Calculated properties

Formula  Space group  Case  Method  Volume [Å³/atom]  measured
CrSb2  Pnn2  -1.2% uniaxial strain along [010]  CHGNet 0.3.0 (machine-learned potential)  23  unstrained CrSb2 (Pnnm): volume = 22.59 Å³/atom (diffraction)
HfCdMgGeO6  R3, #146  -  SevenNet-0 (machine-learned potential)  11  -
Pb5S4Se  I4/mmm  at 1.5 GPa  GGA-PBE  27  -
Pd2IrCo2Si5  P4mm, #99  -  PET-OMat-S (machine-learned potential)  13  -
CuSn3O4  P4mm, #99  -1.6% biaxial strain in the (100) plane  PBE+D3(BJ)  16  -
sellaite (magnesium difluoride)  -  -1.5% uniaxial strain along [100]  PBE+D3  11  unstrained MgF2 (P42/mnm): volume = 10.87 Å³/atom (diffraction)
PbCdSeTe  R3m  at 2 GPa  GGA-PBE  28  -
VMoW2S8  Pmm2, #25  +0.75% biaxial strain in the (010) plane  GFN1-xTB (tight binding)  17  -